First-principles data

monoclinic Mg3SSe2 in Cc / HSE06 / average volume per atom 25.0 Å^3/atom
triclinic MgTiO3 (magnesium titanium trioxide) in P-1 / rigid-ion Morse (force field) / average volume per atom 14.4 Å^3/atom [lab value: MgTiO3 (R-3): volume = 10.25 Å³/atom (diffraction)]
tetragonal Ti4PdZn in P4/mmm / PBEsol / average volume per atom 15.6 Å^3/atom
monoclinic AgGe2P3 in Cc / r²SCAN / average volume per atom 20.8 Å^3/atom
monoclinic ordered Sn2.5Si0.5C in Pm / r²SCAN / average volume per atom 24.1 Å^3/atom
rhombohedral BaSr3O3 in R3m / r²SCAN / average volume per atom 27.8 Å^3/atom
rhombohedral NaRhSe2 in R-3m / PBEsol / average volume per atom 20.1 Å^3/atom
orthorhombic Ti3CoNi2 in Immm / MACE-MPA-0 (machine-learned potential) / average volume per atom 13.8 Å^3/atom
BaSrSnGe in C2 / r²SCAN / average volume per atom 34.4 Å^3/atom
Fe5PtPdNi3 in P4mm / PBEsol / average volume per atom 11.9 Å^3/atom
Fe2Co2Al in R-3m / EAM (force field) / average volume per atom 12.1 Å^3/atom
andalusite-type Al2GeO5 / MACE-MPA-0 (machine-learned potential) / average volume per atom 11.7 Å^3/atom
monoclinic Pd4Cu3In2 in C2/m / HSE06 / average volume per atom 15.1 Å^3/atom
monoclinic ordered ZrSe0.5S0.5 in Pc / PBEsol / average volume per atom 18.3 Å^3/atom
orthorhombic Au3Ga2Al in Pmmn / MACE-MPA-0 (machine-learned potential) / average volume per atom 17.7 Å^3/atom
theta-Al2Cu in I4/mcm / PBEsol / average volume per atom 14.5 Å^3/atom [lab value: volume = 14.96 Å³/atom (diffraction)]